Calculated properties

| Compound | Space group | Functional | Calculated band gap [eV] | expt. |
|---|---|---|---|---|
| triclinic C$_{12}$H$_{11}$BNF$_{3}$ | P1 | HSE06 | 2.6 | - |
| trigonal SbAsSe$_{3}$ | P3m1 | HSE06 with spin-orbit coupling | 0.6 | - |
| rhombohedral Sc$_{2}$Al$_{4}$WO$_{12}$ | R$\bar{3}$ | r²SCAN | 3.3 | - |
| CsAsO3 | P21/c | DD-r2SCANH with spin-orbit coupling | 7.9 | - |
| NbBO4 | I41/amd | HSE06 | 4.3 | - |
| tetragonal MnGa$_{2}$Ge | P4$_{2}$/mnm | HSE06 | 0.1 | - |
| orthorhombic CsPtBS$_{3}$ | Cmcm | HSEsol | 0.0 | - |
| cubic BaPt | Fm$\bar{3}$m | HSE06 | 0.5 | - |
| rhombohedral BaBiO3 | R-3 | HSE06 | 0.8 | - |
| monoclinic Ca$_{3}$Lu$_{2}$Ta$_{2}$Mo$_{3}$O$_{20}$ | C2/c | HSE06 | 4.8 | - |
| rutile hafnium oxide | - | r2SCANh | 5.5 | HfO2 (amorphous): band gap 5.7 eV (electron energy loss spectroscopy) |
| NaBiS2 | R-3m | G0W0 with spin-orbit coupling | 1.7 | NaBiS2 (alloy, Fm-3m): band gap 1.4 eV (nanostructure, optical absorption) |
| Be2Al3BS8 | P-4 | HSE06 | 3.6 | - |
| NaCu2ScB2S6 | P-3 | HSEsol | 2.7 | - |
| rhombohedral MgSc$_{6}$SiO$_{12}$ | R$\bar{3}$ | r²SCAN | 5.0 | - |
| hexagonal Ba$_{5}$Bi$_{3}$ | P6$_{3}$/mcm | HSE06 | 0.1 | - |